As6In7P (R3m); GFN1-xTB (tight binding); V/N: 28 Å³/atom
SiSe2 (Ibam), at 8 GPa; PBE+D3(BJ); V/N: 21 Å³/atom
beta-trisilicon tetranitride (P63/m), uniaxial strain ∥ [0001]: +1.6%; PBE; V/N: 11 Å³/atom [expt.: unstrained Si3N4 (P63/m): volume = 10.42 Å³/atom (diffraction)]
NbSi4Zr (F222); PET-OMat-S (machine-learned potential); V/N: 16 Å³/atom
MgCu2-type Ru2Th; LDA; V/N: 18 Å³/atom [expt.: volume = 18.67 Å³/atom (diffraction)]
C3Ge2Si5 (Imm2), under 1.5 GPa; LDA; V/N: 14 Å³/atom
CN2Ta3 (Amm2), +0.5% (010) biaxial strain; PBEsol; V/N: 12 Å³/atom
GaPSZn (R3m), -0.5% (0001) biaxial strain; PBEsol; V/N: 20 Å³/atom